| Crystal | Space group | Case | Method | Result | measured |
|---|---|---|---|---|---|
| orthorhombic V<sub>3</sub>CAs | #62 | - | r²SCAN | volume 12.0 Å³ per atom | V3CAs (Cmcm): volume 12.21 Å³/atom (diffraction) |
| tetragonal Tl<sub>3</sub>GaTe<sub>4</sub> | #121 | - | r2SCAN+rVV10 | net magnetic moment 0.00 μB per atom | - |
| rhombohedral LaLu<sub>4</sub>N<sub>5</sub> | #166 | - | r²SCAN | formation energy -1.90 eV per atom | - |
| cubic K<sub>2</sub>ReBr<sub>6</sub> | - | - | GGA-PBE | net magnetic moment 0.00 μB per atom | - |
| monoclinic KMnHO | #9 | - | r2SCAN+rVV10 | energy above competing phases 23 meV/atom | - |
| Na7Sb6S13 | R-3 | element: Sb | r2SCAN+rVV10, calibrated | isomer shift of ¹²¹Sb -6.24 mm/s | - |
| tetragonal Ba(OH)Cl·2H<sub>2</sub>O | #129 | - | GGA-PBE | volume 13.2 Å³ per atom | - |
| Mn4PdAg | P4/mmm | - | r²SCAN | largest atomic moment 3.97 μB; magnetisation 0.00 T; size of the spin polarisation at Fermi level 0.0 %; lead of parallel spins over the best other order -294 meV per magnetic atom | - |
| cubic Gd<sub>3</sub>MgN | #221 | - | r²SCAN | bulk modulus 73 GPa | - |
| orthorhombic YZr<sub>2</sub>B<sub>3</sub> | #63 | - | r²SCAN | volume 14.9 Å³ per atom | - |
| monoclinic NaLaNiWO<sub>6</sub> | #11 | - | r2SCAN+U | calculated least direct gap 3.65 eV | - |
| rhombohedral Cu<sub>3</sub>S<sub>2</sub> | #166 | - | the learned potential PET-MAD, at its own relaxed structure and not DFT's | volume in a learned potential, at its own relaxed structure 18.76 Å³ per atom; formation energy in a learned potential, at its own relaxed structures -0.205 eV per atom; energy above rivals in a learned potential, at its own relaxed structures 54 meV per atom | - |
| rhombohedral TlAgCd<sub>2</sub>Te<sub>3</sub> | #160 | - | HSE | calculated band gap 0.35 eV | - |
| rhombohedral HfMn<sub>2</sub> | #166 | - | r²SCAN | density 10.26 g/cm³; energy above competing phases 40 meV/atom; cohesive energy 4.42 eV/atom; states at Fermi level 0.63 per eV per atom | - |
| monoclinic GeSeS | #6 | gap: HSE06, wavelength: 589, thickness: 500 | r2SCAN+D4 | calculated Kane energy of the transition across the least direct gap 0.18 eV | - |
| CsF3 | Pnnm | - | G0W0@r2SCAN (with r2SCAN's spin-orbit coupling added) | calculated least direct gap by G0W0 with spin-orbit coupling 7.11 eV; calculated excess of the least direct gap over the band gap by G0W0 with spin-orbit coupling 0.20 eV | - |